First-principles data

Ca2TaO3 [Immm], at 16 GPa
functional: DFT (PBEsol)
DOS near EF (about ±0.2 eV): 0.335 states/eV per atom

Lu2AlSi2 [Immm]
functional: r2SCAN meta-GGA
average volume per atom: 18.9 Å^3/atom
experiment: volume = 19.07 Å³/atom (diffraction)

CsCuF6 [R-3], +0.5% biaxial strain in the (10-10) plane
functional: HSE06 hybrid DFT
conduction-band effective mass: 3.44 m_0

C28H24N2O4S4 [P-1], at 0.5 GPa
functional: r2SCAN+D3(BJ)
lattice constant a: 4.656 Å
b lattice parameter: 10.87 Å
c-axis lattice parameter: 12.51 Å
crystallographic density Dx: 1.602 g/cm^3
mean nearest-neighbour distance: 1.202 Å
minimum first-shell distance around C: 1.079 Å

Sr2LuIn3O8 [R-3m]
functional: DFT (PBEsol)
E_f: -2.32 eV/atom

Pt5Al3 [Pbam]
functional: DFT (PBEsol)
ΘD (elastic): 304.7 K

Pd3Au2In2 [C2/m]
functional: BEEF-vdW
E_f: -0.36 eV/atom

La6InGa [P-6m2], at 2 GPa
functional: r2SCAN meta-GGA
average volume per atom: 30.0 Å^3/atom

Ca2Ir4ZnPb3 [P-4m2]
functional: r2SCAN meta-GGA
DOS near EF (about ±0.2 eV): 0.478 states/eV per atom

Cs2NaNF6 [Fm-3m], at 3 GPa
functional: WC
average volume per atom: 14.6 Å^3/atom

C14H18Br2N2Pd [P-1]
functional: optB88-vdW
remark: doubtful
hole conductivity effective mass (directional harmonic mean): 4.568 m_0

InSe (indium monoselenide) [C2/m], -0.5% biaxial strain in the (100) plane
functional: HSE06+D3
remark: doubtful
hole conductivity effective mass (directional harmonic mean): 0.406 m_0
experiment: unstrained InSe (γ, R3m): hole mass = 0.73 m_e (in the basal plane, photoluminescence)

WFeCo6 [I4/mmm], on the lattice of WFeIr6
functional: DFT (PBEsol)
longitudinal sound velocity vl (polycrystalline): 3.454 km s⁻¹
transverse wave speed cT in a polycrystalline solid: 2.377 km s⁻¹
ΘD (elastic): 320.1 K

CoIrSb2O8 [P-1], -1.5% biaxial strain in the (010) plane
functional: r2SCAN meta-GGA
lattice constant a: 4.487 Å
b lattice parameter: 5.349 Å
c-axis lattice parameter: 5.880 Å
crystallographic density Dx: 7.863 g/cm^3
mean nearest-neighbour distance: 1.915 Å
minimum first-shell distance around O: 1.814 Å

Cs2UO4 (cesium monouranate) [I4/mmm], +2.25% biaxial strain in the (001) plane
functional: r2SCAN+D3(BJ)
remark: without LO-TO splitting
highest Γ-point phonon frequency: 691 cm⁻¹

MgMnCoPt [P-43m]
functional: DFT (PBEsol)
crystallographic density Dx: 10.46 g/cm^3
mean nearest-neighbour distance: 2.517 Å
lattice constant a: 5.960 Å

LaCsSeTe [R3m]
functional: HSE06 hybrid DFT
computed direct gap Eg,dir: 2.882 eV
arithmetic mean of the Voigt and Reuss shear moduli: 16.39 GPa
VRH Young's modulus: 41.35 GPa
C11: 53.25 GPa
C12: 16.38 GPa
C13: 17.65 GPa

Ni4Mo3WS16 [C2]
functional: BEEF-vdW
E_f: -0.34 eV/atom

Mg4AlGaO7 [P63/mmc]
functional: DFT (PBEsol)
conduction-band effective mass: 0.35 m_0

C7H7FN2S [P-1], at 2 GPa
functional: SCAN+rVV10
hole conductivity effective mass (directional harmonic mean): 3.080 m_0

MnCoPtAu6 [Cm]
functional: HSE06 hybrid DFT
remark: doubtful: the cells may be in different spin or electronic states, so their differences needn't come from the stated change
DOS near EF (about ±0.2 eV): 0.264 states/eV per atom
spin polarization around the Fermi energy: -12.29 %

Ba2PbGeO6 [P4/mmm]
functional: DFT-LDA
DOS near EF (about ±0.2 eV): 0.341 states/eV per atom

Hf2OsPdP2 [P-4m2]
functional: TPSS
DOS near EF (about ±0.2 eV): 0.025 states/eV per atom

PuAl3 [R-3m], +2.4% uniaxial strain along [11-20]
functional: MACE-MPA-0 (machine-learned potential)
remark: not the ground state
average volume per atom: 19.7 Å^3/atom